FeMgO₅V in C2/c, no. 15
functional: DFT (r2SCAN)
net magnetic moment μ: 0.00 μ_B/atom

ordered In₁.₅Al₀.₅Te₃ in Pm, no. 6
functional: DFT (r2SCAN)
calculated direct band gap: 0.91 eV

Mn2CoPd in Fm-3m
functional: DFT (r2SCAN)
E_form: -0.24 eV atom⁻¹

S₃TlU in R3̄, no. 148
functional: r²SCAN+rVV10
crystal density: 6.12 g/cm3
decomposition energy ΔEd (compound minus competing phases): 41 meV/atom
cohesive energy of the solid: 4.73 eV atom⁻¹

CaY2HfO6 in Cmm2
functional: hybrid DFT (HSE06)
cell volume per atom: 14.9 Å³/atom

Lu2HgSe4 in Fd-3m
functional: r²SCAN+rVV10
E_form: -1.55 eV atom⁻¹

O₆SrV₂ in C2/m, no. 12
functional: r²SCAN+rVV10
cell volume per atom: 13.7 Å³/atom
measured: O6SrV2 (Pnma): volume = 12.49 Å³/atom (diffraction)

Pr₂Sb₄Tl in P4̄m2, no. 115
functional: r²SCAN+rVV10
crystal density: 7.47 g/cm3
DOS at EF: 0.373 per eV per atom

Fe₂O₅Sr₂ in I4/mmm, no. 139
functional: r²SCAN+U
E_form: -2.28 eV atom⁻¹
measured: Fe2O5Sr2 (Ima2): formation enthalpy = -509.6 kcal/mol (298 K)

As₃HgSi₅Tl in R3m, no. 160
functional: r²SCAN+rVV10
E_form: 0.04 eV atom⁻¹

Co₂La₄O₉ in C2, no. 5
functional: r²SCAN+U
cell volume per atom: 13.1 Å³/atom

Pa₂Pt₅Sc₂Zr in Cmcm, no. 63
functional: DFT (r2SCAN)
cell volume per atom: 20.3 Å³/atom

Ba₆Cr₅O₁₆Si in R3, no. 146
functional: r²SCAN+U
remark: the magnetic order is undecided
maximum atomic magnetic moment μ_max: 2.39 μB
magnetic polarization J: 0.00 T
energy of the lowest non-ferromagnetic order relative to the ferromagnetic state: -97 meV per magnetic atom

KInSe2 in R-3m, start: r²SCAN
functional: G0W0 from r²SCAN
lowest direct QP gap from one-shot GW starting from r2SCAN: 2.54 eV
G₀W₀/r²SCAN gap difference Eg(direct) − Eg(fundamental): 0.18 eV
measured: KInSe2 (C2/c): optical gap = 2.71 eV (at an unstated temperature, from a Tauc plot of absorption, on a film)

AlMn₄Zn₃ in Im3̄m, no. 229
functional: DFT (r2SCAN)
maximum atomic magnetic moment μ_max: 3.73 μB
magnetic polarization J: 1.50 T
spin polarization ratio at the Fermi energy (absolute value): 42 %
energy of the lowest non-ferromagnetic order relative to the ferromagnetic state: 29.2 meV per magnetic atom

FeO₆Pb₂Sb in C2, no. 5
functional: DFT (r2SCAN)
maximum atomic magnetic moment μ_max: 3.48 μB
magnetic polarization J: 0.00 T
spin polarization ratio at the Fermi energy (absolute value): 0.0 %
energy of the lowest non-ferromagnetic order relative to the ferromagnetic state: -10 meV per magnetic atom

VMn2P in Fm-3m
functional: DFT (r2SCAN)
cell volume per atom: 10.6 Å³/atom

Cs₃PoSTl in P1̄, no. 2
functional: optB86b-vdW
net magnetic moment μ: 0.00 μ_B/atom

NaLaVO4 in P4/nmm
functional: r²SCAN+rVV10
crystal density: 5.19 g/cm3
decomposition energy ΔEd (compound minus competing phases): 28 meV/atom
cohesive energy of the solid: 6.10 eV atom⁻¹

GdTiSi2 in Pmn21
functional: DFT-PBE
E_form: -0.70 eV atom⁻¹

I₂MnNi in R3m, no. 160
functional: r²SCAN+rVV10
maximum atomic magnetic moment μ_max: 4.08 μB
magnetic polarization J: 0.00 T
energy of the lowest non-ferromagnetic order relative to the ferromagnetic state: -3 meV per magnetic atom

Fe₄Ge₄Hf₃ in Immm, no. 71
functional: DFT (LDA)
calculated VBM–CBM gap: 0.00 eV

Ba2Ca2Fe4O9 in I4/mmm, transition: Néel
functional: r²SCAN fit to orders, Monte Carlo
T_N from exchange constants fitted to spin-configuration energies: 679 K

GeSiTe₃ in C2/m, no. 12
functional: vdW-DF3-opt2
E_form: 0.05 eV atom⁻¹

Be₃Si₃Ti₄ in P2₁/m, no. 11
functional: DFT (r2SCAN)
E_form: -0.55 eV atom⁻¹

BKO₂ in R3̄c, no. 167
functional: hybrid DFT (HSE06)
calculated VBM–CBM gap: 5.98 eV

BiFO₂Pb in P4/nmm, no. 129
functional: r²SCAN+rVV10
E_form: -1.70 eV atom⁻¹

F₆InNaRb₂ in P3̄m1, no. 164
functional: PBE0
E_form: -2.77 eV atom⁻¹

CoGa₈Sc₂ in P4/mmm, no. 123
functional: DFT (r2SCAN)
E_form: -0.47 eV atom⁻¹

Al₂Co₂S₃Se₂ in C2, no. 5
functional: a study of an altermagnet's splitting in HSE06 (with r²SCAN's k-mesh correction)
mean altermagnetic spin-splitting energy calculated with the HSE06 hybrid functional: 0.144 eV

HfMoSn₄ in I4/mcm, no. 140
functional: DFT (r2SCAN)
calculated VBM–CBM gap: 0.00 eV

CaHMnN in R3̄m, no. 166
functional: r²SCAN+rVV10
calculated VBM–CBM gap: 0.43 eV